First-principles data

When ilmenite-type MgSiO3 is calculated with SCAN+rVV10, the volume is 8.7 Å³ per atom. As measured, it has a volume of 8.75 Å³/atom (diffraction).

When Ba2TeH2 (I4/mmm, No. 139) is calculated with SCAN+rVV10, the volume is 26.5 Å³ per atom.

We ran PET-OMat-S (machine-learned potential) on PdNi2Ga (P4/mmm, No. 123) (biaxially strained by +1.6% in the (110) plane) and found that its volume is 12.9 Å³ per atom.

We ran HSE06 on MnFe2 (Cmcm, No. 63) (biaxially strained by -1.2% in the (100) plane) and found that its volume is 9.6 Å³ per atom.

We ran PBEsol on Ir2Ni (Immm, No. 71) and found that its volume is 12.9 Å³ per atom.

When LaIrGa3 (I4mm, No. 107) is calculated with PBEsol, the volume is 19.4 Å³ per atom.

When AgHg2AlTe4 (I-42m) (at 1.5 GPa) is calculated with OFR2, the volume is 31.3 Å³ per atom.

When BaFe2C2 (I4/mmm, No. 139) (biaxially strained by +1.5% in the (001) plane) is calculated with SOGGA, the volume is 13.6 Å³ per atom.

We ran BEEF-vdW on CaLi2InS4 (I-42m) and found that its volume is 22.0 Å³ per atom.

When MgZnSn2O6 (Imm2, No. 44) is calculated with HSE06, the volume is 16.7 Å³ per atom.

We ran r2SCAN on Au2GeSSe2 (Imm2, No. 44) and found that its volume is 24.2 Å³ per atom.

When KTlSi (P-6m2, No. 187) is calculated with r2SCAN, the volume is 32.1 Å³ per atom.

We ran PET-OMAD-S (machine-learned potential) on Mg2Pd2Al (Immm) and found that its volume is 17.2 Å³ per atom.

We ran LDA on Fr2K2OBr2 (I4/mmm, No. 139) and found that its volume is 33.2 Å³ per atom.

When ScZrW4 (F-43m, No. 216) is calculated with r2SCAN, the volume is 18.4 Å³ per atom.

We ran HSE12s+SOC on ZrNiAuAl (P-3m1) and found that its volume is 16.3 Å³ per atom.

We ran SG4 on BaMg2Cu2 (I4/mmm, No. 139) (-1.5% uniaxial deformation along [001]) and found that its volume is 22.8 Å³ per atom.

We ran PBEsol on NaSbS (P21/m, No. 11) and found that its volume is 28.2 Å³ per atom.

When F (P21/c, No. 14) is calculated with optB88-vdW, the volume is 13.3 Å³ per atom.

When Al3PAs2 (P63mc, No. 186) (-2% uniaxial deformation along [1-100]) is calculated with r2SCAN, the volume is 21.8 Å³ per atom.

We ran LDA on In4C2SSe (I-4, No. 82) and found that its volume is 20.4 Å³ per atom.

When Nb2RuAl3 (R-3m, No. 166) is calculated with HISS, the volume is 15.2 Å³ per atom.

When Be2Mg2Se3Te (R3m, No. 160) (+1% uniaxial deformation along [1-100]) is calculated with r2SCAN, the volume is 23.3 Å³ per atom.

We ran PBEsol+D3(BJ) on Sr2CaMgO4 (I-4m2) and found that its volume is 14.1 Å³ per atom.

We ran PET-OMAD-S (machine-learned potential) on CuAuSn (I4/mmm, No. 139) (biaxially strained by +0.5% in the (001) plane) and found that its volume is 17.8 Å³ per atom.

We ran PBEsol on TlPbGaF6 (P3, No. 143) (remark: doubtful) and found that its volume is 16.4 Å³ per atom.

We ran r2SCAN on ZrTiFeAl3 (R3m, No. 160) (remark: doubtful) and found that its volume is 16.1 Å³ per atom.

We ran MACE-MPA-0 (machine-learned potential) on YNiZn4 (P-6m2, No. 187) and found that its volume is 16.0 Å³ per atom.

When In2SnS (I-42d, No. 122) (biaxially strained by -1.5% in the (001) plane) is calculated with r2SCAN, the volume is 30.6 Å³ per atom.

We ran rSCAN on B3 AlP (-1% uniaxial deformation along [110]) and found that its volume is 20.4 Å³ per atom.

When La3BiAs2 (Immm) is calculated with MS1, the volume is 31.7 Å³ per atom.

When hexagonal YPdAl is calculated with r2SCAN, the volume is 19.8 Å³ per atom.